DFT results

Na2SrTa2O7 in I4/mmm / PBE0 / theoretical least direct gap 5.04 eV / density 6.40 g/cm³
tetragonal TeO2 in P-42_1m, No. 113 / DFT (PBEsol) / volume 17.0 Å³/atom [measured: TeO2 (P41212): volume 14.70 Å³/atom (diffraction)]
hexagonal PbInSeI in P6_3mc, No. 186 / r2SCAN meta-GGA / density 6.23 g/cm³ / energy above competing phases 61 meV/atom / cohesive energy 2.82 eV/atom
cubic ScBe in Pm-3m, No. 221 / PBEsol, harmonic / lowest optical phonon at Γ (negative if imaginary) by PBEsol 431 cm⁻¹ / highest phonon at Γ without the LO shift by PBEsol 431 cm⁻¹ / lowest phonon among the waves that double the cell (negative if imaginary) by PBEsol 83 cm⁻¹ / most imaginary phonon (negative, or 0 if there is none) by PBEsol 0 cm⁻¹ / top of the phonon spectrum by PBEsol 456 cm⁻¹ / mean phonon frequency by PBEsol 272 cm⁻¹
orthorhombic TiOI2 in Imm2, No. 44 / r2SCAN meta-GGA / density-of-states mass of the electrons 2.26 mₑ / electron mass in the lightest direction 0.44 mₑ / electron mass in the heaviest direction 11.18 mₑ / electrons' distance to the next band at their edge 1.09 eV / density-of-states mass of the holes 1.96 mₑ / hole mass in the lightest direction 0.32 mₑ
cubic Rb(AsF3)(BF4) in P2_13, No. 198 / r2SCAN meta-GGA / magnetic moment 0.00 μB/atom
tetragonal SrLaTe2 in P4/nmm, No. 129 / phonons alone in PBEsol, at 300 K / mean free path of electrons at 300 K 7.0 nm
orthorhombic N2BrCl in Imma, No. 74 / r2SCAN+D4 / quadrupole resonance frequency of ⁷⁹Br 477.98 MHz
tetragonal BiPa2SbO8 in I-4m2, No. 119 / r2SCAN meta-GGA / electronic permittivity 6.85 / lowest optical vibration at Γ -97 cm⁻¹ / highest vibration at Γ, with the longitudinal shift 638 cm⁻¹
Cs2TlAsO3 in R3m / r2SCAN meta-GGA / volume 25.5 Å³/atom
tetragonal Sr2As in I4/mmm, No. 139 / r2SCAN meta-GGA / density 4.21 g/cm³ / energy above competing phases 88 meV/atom / cohesive energy 3.20 eV/atom / states at Fermi level 0.24 per eV per atom
rhombohedral K3AgCl4 in R3m, No. 160 / r2SCAN+rVV10 / largest Brillouin figure n⁷p²/ρv 549.6 10⁻⁹ m² s/kg / change of the mean refractive index with pressure 42.51 10⁻³ per GPa / largest stress-optic coefficient 21.4 per TPa / largest acousto-optic figure of merit for longitudinal sound 40.14 10⁻¹⁵ s³/kg
rhombohedral CdSnO3 / r2SCAN meta-GGA / formation energy -1.64 eV/atom
trigonal Cs2HfCl6 in P-3m1, No. 164 / r2SCAN meta-GGA / electronic permittivity by r2SCAN 2.85
monoclinic Ca2VN3 in C2/c, No. 15 / r2SCAN+rVV10 / theoretical Kane energy of the transition across the least direct gap 0.74 eV
LaTh2 in R-3m / PBEsol with the coupling to phonons / Sommerfeld coefficient γ 15.04 mJ/(mol K²)
orthorhombic Li3RhAl2 in Amm2, No. 38 / r2SCAN meta-GGA / density 3.49 g/cm³ / cohesive energy 3.27 eV/atom / states at Fermi level 0.386 per eV per atom
trigonal TiNbB2F2 in P3m1, No. 156 / r2SCAN+rVV10 / share of sunlight that a flat surface absorbs 49 % / plasmonic quality −ε1/ε2 at 633 nm 0.00 / reflectance at 633 nm 46 % / contrast of the reflectance between polarisations at 633 nm 9 points
KMg2Cd2As3 in P-4m2 / r2SCAN meta-GGA / static dielectric constant 19.3
LiPt2Hg in P4/mmm / r2SCAN meta-GGA / phonon-limited resistivity at 300 K along the best direction in r2SCAN 7.42 μΩ cm / ratio of the highest to the lowest resistivity by direction in r2SCAN 1.07 / phonon-limited resistivity at 77 K by Ziman's formula in r2SCAN 1.60 μΩ cm / rise of the phonon-limited resistivity with temperature at 300 K in r2SCAN 0.347 % per K / Drude lifetime of the electrons at 300 K in r2SCAN 12.7 fs / plasma energy in r2SCAN 7.05 eV
monoclinic Na2Sr2Ti4VSi2O16(PO4) in C2, No. 5 / r2SCAN, of the electrons alone, at long wavelengths / refractive index 2.038 / birefringence 0.245
orthorhombic InSnSBr in Pmn2_1, No. 31 / r2SCAN+rVV10 / magnetic moment 0.00 μB/atom
LiOs2Be7Si2 in P3m1 / phonons alone in r2SCAN, at 300 K / mean free path of electrons at 300 K in r2SCAN 4.4 nm
trigonal Ti7C in P3m1, No. 156 / DFT (PBEsol) / magnetic moment 0.00 μB/atom